DFT results

[HSE06 hybrid DFT] HgTaF6 in P-1, No. 2: calculated min. direct gap = 4.79 eV
[r2SCAN+U] β-diiron trioxide: cell volume per atom = 10.4 Å³ per atom [lab value: Fe2O3 (R-3c): volume = 10.06 Å³/atom (diffraction)]